Computed values

Within PBEsol, orthorhombic PbGe2SiO8 [Cmmm, orthorhombic] (remark: without LO-TO splitting) is found to have a highest phonon wavenumber at q = 0 (without LO–TO splitting) of 804 cm-1.

orthorhombic TaNbAl6 [Cmmm, orthorhombic] ((010)-plane biaxial strain: -1.5%) was studied in MACE-MPA-0 (machine-learned potential) (remark: without LO-TO splitting), where its highest phonon wavenumber at q = 0 (without LO–TO splitting) equals 405 cm-1.

tetragonal MgZr2N3I [P4/mmm, tetragonal] was studied in PBEsol (remark: without LO-TO splitting), where its highest phonon wavenumber at q = 0 (without LO–TO splitting) equals 652 cm-1.

Within GFN1-xTB (tight binding), CuPt-ordered Ga2PAs (remark: without LO-TO splitting) is found to have a highest phonon wavenumber at q = 0 (without LO–TO splitting) of 303 cm-1.

Within PET-MAD-S 1.6 (machine-learned potential), InBSBr4 [F-43m] (remark: without LO-TO splitting) is found to have a highest phonon wavenumber at q = 0 (without LO–TO splitting) of 600 cm-1.

Within LDA, L10 AuCu [P4/mmm] (remark: without LO-TO splitting) is found to have a highest phonon wavenumber at q = 0 (without LO–TO splitting) of 211 cm-1.

When unstrained PbTiO3 (tetragonal, P4mm) is measured, the highest zone-centre phonon is 794 cm⁻¹ (single crystal, A1(LO3) mode, Raman). Within r2SCAN, tetragonal PbTiO3 [P4mm] (-1% biaxial strain in the (001) plane) (remark: without LO-TO splitting) is found to have a highest phonon wavenumber at q = 0 (without LO–TO splitting) of 754 cm-1.

Within MACE-MPA-0+D3(BJ) (machine-learned potential), ScAl3O6 [R-3] (remark: without LO-TO splitting) is found to have a highest phonon wavenumber at q = 0 (without LO–TO splitting) of 701 cm-1.

SnSiGe [Cm] was studied in PBE (remark: without LO-TO splitting), where its highest phonon wavenumber at q = 0 (without LO–TO splitting) equals 377 cm-1.

orthorhombic TaW2Mo [Pmmm, orthorhombic] was studied in PBEsol (remark: without LO-TO splitting), where its highest phonon wavenumber at q = 0 (without LO–TO splitting) equals 254 cm-1.

AgCuRu2 [Pmmm] was studied in PBEsol (remark: without LO-TO splitting), where its highest phonon wavenumber at q = 0 (without LO–TO splitting) equals 239 cm-1.

Experimentally, unstrained CuCl (F-43m) has a highest zone-centre phonon of 166 cm⁻¹ (4.2 K, inelastic neutron scattering). Within revPBE, wurtzite CuCl [P63mc] (-0.8% uniaxial strain along [1-100]) (remark: without LO-TO splitting) is found to have a highest phonon wavenumber at q = 0 (without LO–TO splitting) of 221 cm-1.

orthorhombic LiHS [Ama2, orthorhombic] (+4.5% shear, axes [001] and [010]) was studied in PBEsol (remark: without LO-TO splitting), where its highest phonon wavenumber at q = 0 (without LO–TO splitting) equals 2542 cm-1.

In the lab, SnO2 (rutile, P42/mnm) shows a highest zone-centre phonon of 779.5 cm⁻¹ (powder, 80 K, Raman spectroscopy). Within PBE, anatase-type SnO2 (remark: without LO-TO splitting) is found to have a highest phonon wavenumber at q = 0 (without LO–TO splitting) of 698 cm-1.

orthorhombic Si3Ge5 [Pmm2, orthorhombic] ((100)-plane biaxial strain: +1.5%) was studied in PBEsol (remark: without LO-TO splitting), where its highest phonon wavenumber at q = 0 (without LO–TO splitting) equals 442 cm-1.

Within MACE-MPA-0 (machine-learned potential), tetragonal ZrVN2 [P4/mmm, tetragonal] (remark: not the ground state; without LO-TO splitting) is found to have a highest phonon wavenumber at q = 0 (without LO–TO splitting) of 481 cm-1.

rhombohedral MgZnSn2O6 [R3, rhombohedral] was studied in rigid-ion Morse (force field) (remark: without LO-TO splitting), where its highest phonon wavenumber at q = 0 (without LO–TO splitting) equals 753 cm-1.

Within PBEsol, Cd3HgZnSe5 [Cm] (remark: without LO-TO splitting) is found to have a highest phonon wavenumber at q = 0 (without LO–TO splitting) of 209 cm-1.

Within LDA, Nb3Mo3Co7 [R3m] (remark: without LO-TO splitting) is found to have a highest phonon wavenumber at q = 0 (without LO–TO splitting) of 357 cm-1.

trigonal BAlN2 [P3m1, trigonal] was studied in PBEsol (remark: without LO-TO splitting), where its highest phonon wavenumber at q = 0 (without LO–TO splitting) equals 1020 cm-1.

In experiments on unstrained TeO2 (alpha-TeO2 tetragonal, P41212), the highest zone-centre phonon is 784 cm⁻¹ (single crystal, polarized Raman). alpha-TeO2 (uniaxially strained by -1.2% along [110]) was studied in PBEsol (remark: without LO-TO splitting), where its highest phonon wavenumber at q = 0 (without LO–TO splitting) equals 727 cm-1.

Measurements on Si3N4 (P31c) find a highest zone-centre phonon of 1034 cm⁻¹ (powder, Raman spectroscopy at room temperature). Within PBE, α-Si3N4 (remark: without LO-TO splitting) is found to have a highest phonon wavenumber at q = 0 (without LO–TO splitting) of 998 cm-1.

monoclinic Li3TiAl2O6 [C2/m, monoclinic] was studied in PET-OMat-S (machine-learned potential) (remark: without LO-TO splitting), where its highest phonon wavenumber at q = 0 (without LO–TO splitting) equals 639 cm-1.

Within MACE-MPA-0 (machine-learned potential), monoclinic NbTi3O8 [Cm, monoclinic] (remark: without LO-TO splitting) is found to have a highest phonon wavenumber at q = 0 (without LO–TO splitting) of 706 cm-1.